Q: What does HSE06@PBE give for Li5O5Ta (C2/m)?
A: The calculated minimum direct band gap is 5.725 eV.

Q: What does LAK give for CdO3Sn (C2/m) (-3% equibiaxial strain in (001), other strain components zero)?
A: The average electron effective mass is 0.24 m_e.

Task: estimate the DFT (LDA) result for BaCaHfTiO6 (I-4) (-3% biaxial strain in the (001) plane).
Answer: ΔE vs. the undeformed cell 24.12 meV atom⁻¹ and mean in-plane stress σ∥ (positive = tensile) -10.43 GPa

Task: estimate the DFT-PBEsol result for AlIn2P3 (P3m1).
Answer: modulus of rigidity (Hill average) 35.81 GPa, aggregate Young's modulus Y (VRH) 92.20 GPa, second-order elastic constant C11 126.7 GPa, second-order elastic constant C12 48.33 GPa and second-order elastic constant C13 40.67 GPa

Task: estimate the rSCAN result for NiW (P4/mmm) (-0.8% equibiaxial strain in (001)).
Answer: electronic density of states near the Fermi level (within about 0.2 eV) 0.881 states/eV per atom, Fermi velocity averaged over the Fermi surface 4.418 10⁵ m/s, ΔE vs. the undeformed cell 1.959 meV atom⁻¹ and mean in-plane stress σ∥ (positive = tensile) -2.524 GPa

Q: What does DFT-PBEsol give for ordered Ge0.5Si0.5O2 (P21/c) (+0.75% [001] uniaxial strain)?
A: The volume per atom is 8.6 Å³/atom.

Task: estimate the LAK result for HgPbSSe (R3m).
Answer: volume per atom 33.9 Å³/atom

Task: estimate the PBE+D3(BJ) result for AlInMgO4 (Imma) (-1.5% equibiaxial strain in (001)).
Answer: calculated electronic band gap 2.81 eV

Task: estimate the r2SCAN+rVV10 result for ordered GeSe0.75Te0.25 (Pm) (-3% equibiaxial strain in (001)).
Answer: a-axis lattice constant 4.448 Å, unit-cell edge length b 3.773 Å, ρ_calc 5.737 g/cm³, mean nearest-neighbour distance 2.565 Å and shortest Ge–neighbor distance in the first coordination shell 2.533 Å

Task: estimate the DFT-PBEsol result for CeTe (Fm-3m) (-1.5% biaxial strain in the (001) plane).
Answer: calculated electronic band gap 0.00 eV

Task: estimate the DFT (LDA) result for Ge2LaRh2 (I4/mmm).
Answer: electronic density of states near the Fermi level (within about 0.2 eV) 0.534 states/eV per atom

Q: What does DFT-PBE give for AlCo (R-3m)?
A: The a-axis lattice constant is 2.710 Å, the cell parameter along the c axis is 24.50 Å, the ρ_calc is 5.495 g/cm³, the mean nearest-neighbour distance is 2.471 Å, the shortest Al–neighbor distance in the first coordination shell is 2.503 Å and the longest Al bond length in the first coordination shell is 2.855 Å.
As measured, AlCo (Pm-3m) has a density of 6.04 g/cm³ (given as specific gravity).

Q: What does DFT-PBEsol give for CdCoO2 (Pmc21) (spins alternating (100) planes)?
A: The magnetization M is 0.00 μ_B/atom.

Task: estimate the DFT-PBEsol result for ordered Cd0.75Zn0.25Se0.25Te0.75 (R3m).
Answer: average electron effective mass 0.05 m_e

Task: estimate the rigid-ion Morse (force field) result for Ruddlesden-Popper Ba2O4Zr.
Answer: bulk modulus K 111 GPa

Task: estimate the DFT-r2SCAN result for AsClV (P3m1) (+3% equibiaxial strain in (0001)).
Answer: magnetization M 0.32 μ_B/atom

Q: What does PBE+D3(BJ) give for MoNbS3Se (P3m1)?
A: The E_form is -1.00 eV/atom.

Task: estimate the DFT (LDA) result for BiClTe (P63mc) (+2% equibiaxial strain in (0001), other strain components zero).
Answer: calculated minimum direct band gap 0.936 eV
Measurements on BiClTe (P63mc) find a band gap of 0.77 eV (an absorption edge that doping may raise slightly, at 5 K, by infrared transmission, on thin flakes).

Task: estimate the MACE-MPA-0+D3(BJ) (machine-learned potential) result for AgCoO2 (R-3m).
Answer: frequency of the lowest Γ-point optical mode (negative values denote imaginary frequencies) -48.56 cm⁻¹

Q: What does DFT-PBEsol give for chalcopyrite AgGaSe2 (I-42d)?
A: The a-axis lattice constant is 5.924 Å, the cell parameter along the c axis is 11.15 Å, the ρ_calc is 5.696 g/cm³, the mean nearest-neighbour distance is 2.477 Å, the shortest Ag–neighbor distance in the first coordination shell is 2.600 Å and the longest Ag bond length in the first coordination shell is 2.600 Å.
Experimentally, it has a = 5.985, c = 10.9 Å (chalcopyrite, 298 K) and a density of 5.84 g/cm³ (chalcopyrite, X-ray).

Task: estimate the rev-vdW-DF2 result for CdCu3S4 (P4mm) (using the CdSn3S4 cell parameters).
Answer: mean nearest-neighbour distance 2.440 Å and average of the 4 shortest interatomic distances from the Cu site 2.454 Å

Task: estimate the revPBE result for ordered Sn0.5Si0.5S2 (F-43m).
Answer: volume per atom 54.8 Å³/atom

Q: What does DFT-PBE give for Na6LiAgS4 (C2/m) (-2% biaxial strain in the (010) plane)?
A: The calculated electronic band gap is 2.54 eV.

Task: estimate the SevenNet-l3i5 (machine-learned potential) result for OZn.
Answer: frequency of the lowest Γ-point optical mode (negative values denote imaginary frequencies) 91.19 cm⁻¹